{"formula": "orthorhombic Zr3Co4Ge4", "sg": "Immm", "case": "-0.8% biaxial strain in the (001) plane", "xc": "DFT-PBEsol", "mean atomic volume [Å³ per atom]": 14.4}
{"formula": "tetragonal PdPtNi2GeSi", "sg": "P4mm", "case": "-2.4% uniaxial strain along [110]", "xc": "r2SCAN+rVV10", "mean atomic volume [Å³ per atom]": 12.8}
{"formula": "monoclinic SrCuBiTe3", "sg": "P21/m", "xc": "PET-OMat-S (machine-learned potential)", "mean atomic volume [Å³ per atom]": 32.7}
{"formula": "orthorhombic ordered Sn0.4Si0.6", "sg": "Imm2", "xc": "DFT-r2SCAN", "mean atomic volume [Å³ per atom]": 25.6}
{"formula": "zinc-blende BAs", "xc": "PET-OMAD-S+D3(BJ) (machine-learned potential)", "mean atomic volume [Å³ per atom]": 13.3, "observed": "volume 13.63 Å³/atom (diffraction)"}
{"formula": "hexagonal BaMgOPo", "sg": "P63mc", "case": "+2% biaxial strain in the (0001) plane", "xc": "DFT-HSE06", "mean atomic volume [Å³ per atom]": 29.2}
{"formula": "monoclinic PdAu", "sg": "Cm", "xc": "BEEF-vdW", "mean atomic volume [Å³ per atom]": 17.2}
{"formula": "trigonal NiTiAl2", "sg": "P3m1", "xc": "DFT-HSE06", "mean atomic volume [Å³ per atom]": 14.6}
{"formula": "tetragonal Yb2ScInO", "sg": "P4/mmm", "xc": "MACE-MPA-0 (machine-learned potential)", "mean atomic volume [Å³ per atom]": 21.1}
{"formula": "tetragonal Ta8Si3C", "sg": "P422", "xc": "MACE-MPA-0 (machine-learned potential)", "mean atomic volume [Å³ per atom]": 15.5}
{"formula": "rhombohedral ordered YSc0.5Ga0.5N2", "sg": "R3m", "xc": "DFT-r2SCAN", "mean atomic volume [Å³ per atom]": 12.5}
{"formula": "tetragonal Hf3NbCN2", "sg": "I4mm", "xc": "DFT-PBEsol", "mean atomic volume [Å³ per atom]": 13.0}
{"formula": "tetragonal Y3PdAg2", "sg": "P4/mmm", "xc": "BEEF-vdW", "mean atomic volume [Å³ per atom]": 23.7}
{"formula": "VNb", "sg": "Cmmm", "xc": "DFT-r2SCAN", "mean atomic volume [Å³ per atom]": 15.8}
{"formula": "tetragonal LaCdGa2Al", "sg": "I-4m2", "xc": "DFT-r2SCAN", "mean atomic volume [Å³ per atom]": 21.4}
{"formula": "hexagonal PtZn2Ga", "sg": "P63/mmc", "xc": "BEEF-vdW", "mean atomic volume [Å³ per atom]": 16.5}
{"formula": "tetragonal YSc2InP", "sg": "P4/mmm", "xc": "rev-vdW-DF2", "mean atomic volume [Å³ per atom]": 24.8}
{"formula": "zinc-blende CdS", "sg": "F-43m", "case": "+3% biaxial strain in the (111) plane", "xc": "DFT-PBEsol", "mean atomic volume [Å³ per atom]": 25.6, "observed": "unstrained CdS (F-43m): volume 24.81 Å³/atom (diffraction)"}
{"formula": "tetragonal Pr2Sn2O5S2", "sg": "I4/mmm", "xc": "MACE-MPA-0 (machine-learned potential)", "mean atomic volume [Å³ per atom]": 17.8}
{"formula": "tetragonal Pb3HgS4", "sg": "P4/mmm", "xc": "vdW-DF", "mean atomic volume [Å³ per atom]": 27.7}
{"formula": "cubic ordered MgZn0.25Cd0.75Ga", "sg": "P-43m", "xc": "DFT-HSE06", "mean atomic volume [Å³ per atom]": 21.9}
{"formula": "orthorhombic ordered Sn0.5Ge2.5C", "sg": "Cmm2", "case": "at 2 GPa", "xc": "DFT-PBEsol", "remark": "doubtful: the cell's symmetry or starting geometry may have kept it from a lower structure", "mean atomic volume [Å³ per atom]": 17.6}
{"formula": "MoW3O12", "sg": "P4", "xc": "DFT-HSE06", "mean atomic volume [Å³ per atom]": 13.7}
{"formula": "rhombohedral BaMoF6", "sg": "R-3", "xc": "PET-OMat-S (machine-learned potential)", "remark": "doubtful", "mean atomic volume [Å³ per atom]": 24.5}
{"formula": "monoclinic LiNb3O8", "sg": "C2/c", "xc": "DFT-PBEsol", "mean atomic volume [Å³ per atom]": 11.4, "observed": "LiNb3O8 (P21/c): volume 11.39 Å³/atom (diffraction)"}
{"formula": "CuAu-ordered Al0.5Ga0.5N", "xc": "optPBE-vdW", "mean atomic volume [Å³ per atom]": 11.3}
{"formula": "zinc-blende GaSb", "sg": "F-43m", "xc": "DFT (LDA)", "mean atomic volume [Å³ per atom]": 27.8}
{"formula": "tetragonal LaTi2AlC", "sg": "P4/mmm", "xc": "DFT-PBEsol", "mean atomic volume [Å³ per atom]": 18.4}
{"formula": "hexagonal Zr4InB2S", "sg": "P-6m2", "xc": "DFT (LDA)", "mean atomic volume [Å³ per atom]": 17.3}
{"formula": "orthorhombic TaMoPt2Al4", "sg": "Pmmm", "xc": "vdW-DF2", "mean atomic volume [Å³ per atom]": 16.6}
{"formula": "rhombohedral ordered Cd0.8Mg0.2S0.8Se0.2", "sg": "R3m", "case": "+0.8% biaxial strain in the (11-20) plane", "xc": "DFT-PBEsol", "mean atomic volume [Å³ per atom]": 25.1}
{"formula": "orthorhombic SrCuO2", "sg": "Cmcm", "case": "-3% biaxial strain in the (010) plane", "xc": "PET-OMAD-S (machine-learned potential)", "mean atomic volume [Å³ per atom]": 13.5}